DFT results

r2SCANh run on orthorhombic CuSiO3 (copper metasilicate) (space group Pmma, #51) (remark: not the ground state; doubtful) finished: calculated largest spacing between adjacent energy levels near the Fermi level = 2.886 eV [experiment: CuSiO3 (dehydrated dioptase, R-3): band gap = 3.52 eV (powder, 300 K, UV-VIS reflectance)]
DFT (PBEsol) run on cubic Al1 Fe1 Ru1 Ta1 (space group F-43m, #216), (110) slab, film 8.5 angstroms in thickness (remark: doubtful) finished: E_vac − EF = 4.70 eV
r2SCAN meta-GGA run on monoclinic Ca1 Pt1 Si1 (space group P2_1/c, #14), (010) slab, film 8.6 angstroms in thickness finished: average distance from each atom to its closest neighbor = 2.531 angstrom, film thickness measured between the outermost atomic centers = 7.465 angstrom, shortest interatomic distance = 2.290 angstrom
r2SCAN+D3(BJ)-ATM run on trigonal Ba1 Mo1 O6 Sb1 (space group P312, #149), (11-20) slab, film 5.4 angstroms in thickness finished: surface energy per unit area = 0.69 J/m^2
HSE06 hybrid DFT run on hexagonal Cu1 Rh3 (space group P-6m2, #187) finished: D(E) averaged from about 0.2 eV below to about 0.2 eV above EF = 0.923 states/eV per atom, mean Fermi speed = 4.623 10⁵ m/s
HSE06 hybrid DFT run on rhombohedral Ag3 Sb1 Se3 (space group R-3, #148), phosphorus dopant on an antimony site, substitution level 1/4 finished: substitution energy E_sub = 1.20 eV
r2SCAN+SOC run on rhombohedral Pd3 Pt3 Rh1 (space group R-3, #148), (10-11) slab, film 11.4 angstroms in thickness finished: calculated energy band gap = 0.00 eV
r2SCAN meta-GGA run on TiAgCuGa (space group F-43m) finished: length of lattice vector a = 6.205 angstrom, density = 8.036 g/cc, average distance from each atom to its closest neighbor = 2.687 angstrom, average distance from Ga to its 8 nearest neighbors = 2.687 angstrom
r2SCAN+D3(BJ) run on monoclinic ordered K0.5Na0.5RuO3 (space group C2/c, #15), strontium dopant on a potassium site, substitution level 1/4 (remark: not the ground state) finished: substitution energy E_sub = -2.35 eV
r2SCAN meta-GGA run on tetragonal Fe1 Ru1 Ti6 (space group I4/mmm, #139) finished: length of lattice vector a = 4.267 angstrom, lattice constant c = 13.49 angstrom, density = 6.003 g/cc, average distance from each atom to its closest neighbor = 2.660 angstrom, shortest interatomic distance = 2.601 angstrom
DFT (PBEsol) run on monoclinic Bi1 C1 Sc2 Y1 (space group P2/m, #10), germanium dopant on a bismuth site, substitution level 1/6 finished: substitution energy E_sub = -0.25 eV
r2SCAN+D3(BJ)-ATM run on trigonal Ba3 Hf2 Mo1 O9 (space group P-3m1, #164) finished: D(E) averaged from about 0.4 eV below to about 0.4 eV above EF = 0.189 states/eV per atom, spin polarization near EF = 99.83 %, maximum atom-resolved spin moment = 1.221 μB